{"compound": "LaY3Zn3Ga", "space_group": "R3m", "system": "R3m order with 25% unlike pairs", "method": "PBEsol", "E_f [eV per atom]": -0.4}
{"compound": "ordered Ta₀.₅Nb₀.₅As", "space_group": "Imm2, #44", "method": "LDA", "remark": "without LO-TO splitting", "highest phonon wavenumber at q = 0 (without LO–TO splitting) [cm-1]": 278}
{"compound": "BaSr3Zr4O12", "space_group": "P-42m", "system": "+1% biaxial strain in the (001) plane, other dimensions held", "method": "PBEsol", "CBM effective mass [m_0]": 0.66}
{"compound": "La6BiSbO6", "space_group": "Cm", "method": "GW (G0W0@r2SCAN)", "calculated E_gap [eV]": 1.5}
{"compound": "Fe2Co7Pt3", "space_group": "Cm", "system": "-3% biaxial strain in the (001) plane", "method": "mBEEF", "total magnetic moment per atom [Bohr magnetons per atom]": 1.6}
{"compound": "ordered LaFeSi₀.₅Ge₁.₅", "space_group": "P1, #1", "method": "PET-OMat-S (machine-learned potential)", "total energy with respect to the Pm-ordered phase [meV atom⁻¹]": 30.61}
{"compound": "ZnSnP14", "space_group": "Pnma", "experiment": "band gap 1.6 eV", "method": "r2SCAN0", "calculated E_gap [eV]": 2.7}
{"compound": "ordered PbMg₀.₅Cd₀.₅SnSe₃", "space_group": "C2, #5", "system": "-0.5% biaxial strain in the (010) plane", "method": "Hartree-Fock", "calculated minimum direct energy gap [eV]": 5.213}
{"compound": "NiPd₅Si₃ (nickel palladium silicide)", "space_group": "I4̄m2, #119", "system": "-1% uniaxial strain along [100]", "method": "r2SCAN", "volume [Å³/atom]": 15}
{"compound": "WSe₂ (tungsten selenide)", "space_group": "P6̄m2, #187", "system": "at 8 GPa", "experiment": "WSe2 (P-6m2): optical gap 1.74 eV (film, 1 layer, 12 K, micro-photoluminescence)", "method": "HSEsol", "calculated E_gap [eV]": 1.4}
{"compound": "HfMnC (hafnium manganese carbide)", "space_group": "P6̄2m, #189", "system": "-1.6% biaxial strain in the (0001) plane", "method": "r2SCAN", "volume [Å³/atom]": 11}
{"compound": "C2H6N10O2", "space_group": "P-1", "system": "-2% biaxial strain in the (001) plane", "experiment": "unstrained C2H6N10O2 (P-1): volume 8.77 Å³/atom (298 K, diffraction)", "method": "HSE06+D3", "volume [Å³/atom]": 9}
{"compound": "W₂MoS₂Se₂Te₂", "space_group": "P3m1, #156", "system": "+3% biaxial strain in the (0001) plane", "method": "SevenNet-0+D3(BJ) (machine-learned potential)", "volume [Å³/atom]": 22}
{"compound": "V₆WSi (vanadium tungsten silicide)", "space_group": "Pm3̄, #200", "method": "HSEsol", "remark": "without LO-TO splitting", "highest phonon wavenumber at q = 0 (without LO–TO splitting) [cm-1]": 329}
{"compound": "CH7N7O4", "space_group": "Pc", "system": "-0.75% biaxial strain in the (001) plane", "method": "LDA", "calculated minimum direct energy gap [eV]": 2.286}
{"compound": "CuInSi₂O₆", "space_group": "R3, #146", "system": "+1% biaxial strain in the (0001) plane", "method": "HSE06", "calculated minimum direct energy gap [eV]": 2.394, "elastic strain energy [meV atom⁻¹]": 2.784, "⟨σ_∥⟩ (tension positive) [GPa]": 4.874}